rigid-ion Morse (force field) gives Sc2ZnSiO6 (P21/c) a bulk modulus K of 182 GPa.

revPBE predicts that rock-salt vanadium monocarbide has an atomic volume of 9 Å3/atom. In the lab, it shows a volume of 9.14 Å³/atom (diffraction).

DFT (PBE) predicts that MnFe2Pd9 (P4/mmm) has a computed electronic band gap of 0.0 eV.

DFT (r2SCAN) predicts that BaPd2P2 (I4/mmm) (started as I4/mmm) has an atomic volume of 19 Å3/atom.

HSE06@PBE predicts that ordered ZnS0.5Se0.5 (P-4m2) has a computed electronic band gap of 2.7 eV.

DFT (PBE) gives Mn2NiS2Se (P3m1) (remark: doubtful: it includes the strain energy of another functional's geometry) a formation energy per atom of -0.4 eV atom⁻¹.

revTPSS gives KMgBi (P4/nmm) a CBM effective mass of 0.07 m₀.

DFT (r2SCAN) predicts that MnNi2Si (Fm-3m) has a magnetic moment per atom of 1.1 μ_B/atom.

DFT (PBEsol) predicts that NbWTi2O8 (Pm) ((100)-plane biaxial strain: +2.4%) has a length of lattice vector a of 4.610 Å, a b-axis length of 2.961 Å, a c of 9.728 Å, a volumetric mass density of 6.260 g/cm^3, a mean NN distance of 1.965 Å and a minimum first-shell coordination distance d_min of O of 1.917 Å.

DFT (PBE) gives Hf3Si3N8 (Pm) a CBM effective mass of 0.62 m₀.

DFT (LDA) predicts that HfSnCl8 (P2) (remark: doubtful: it includes the strain energy of another functional's geometry) has a formation energy per atom of -1.6 eV atom⁻¹.

DFT (r2SCAN) gives MoMnN (F222) (remark: doubtful) a magnetic moment per atom of 0.7 μ_B/atom.

DFT (r2SCAN) predicts that MoCrO6 (Amm2) has an atomic volume of 14 Å3/atom.

PBE+U gives Eu2GeP2 (Ibam) a maximum atom-resolved spin moment of 6.750 Bohr magnetons.

r2SCAN0 predicts that lutetium orthoniobate (LuNbO4) (P-4m2) has a computed electronic band gap of 4.1 eV.

DFT (PBEsol) gives BaPt5 (P6/mmm) a length of lattice vector a of 5.532 Å, a c of 4.297 Å, a volumetric mass density of 16.23 g/cm^3 and a mean NN distance of 2.763 Å. Experimentally, it has a = 5.505, c = 4.337 Å (CaCu5 type, X-ray powder diffraction) and a density of 16.21 g/cm³ (CaCu5 type, X-ray density, X-ray powder diffraction).

PET-OMAD-S (machine-learned potential) predicts that CdZnTe2 (P-4m2) has a formation energy per atom of -0.4 eV atom⁻¹.

HSE06@PBE gives rock-salt caesium chloride (at p = 3 GPa) a computed electronic band gap of 6.3 eV. Experiment gives CsCl (CsCl type, Pm-3m) at ambient pressure a band gap of 8.3 eV (mostly low-temperature values).

DFT (PBE) gives GaAl2PAs2 (P3m1) ((0001)-plane biaxial strain: +2.25%) a computed electronic band gap of 0.7 eV.

DFT (PBEsol) gives InAlO3 (R-3c) (remark: without LO-TO splitting) a highest phonon wavenumber at q = 0 (without LO–TO splitting) of 703 cm^-1.

PBE0@PBE predicts that GaAlO3 (R3c) ((0001)-plane biaxial strain: +1.5%) has a computed electronic band gap of 6.1 eV. Measurements on GaAlO3 (alloy, R-3c) find a band gap of 6.45 eV (film, XPS energy-loss onset).

WC gives ordered W0.5Mo0.5 (C2/m) (+0.5% axial strain in the [010] direction) a density of states within about 0.2 eV of the Fermi energy of 0.540 states/eV per atom.

HSE06@PBE predicts that SiC3 (P-4m2) has a computed direct band gap of 2.839 eV.

DFT (PBE) gives ordered TaW0.5Mo0.5S4 (Pmm2) (uniaxially strained by +2.4% along [100], zero transverse strain) a computed electronic band gap of 0.0 eV.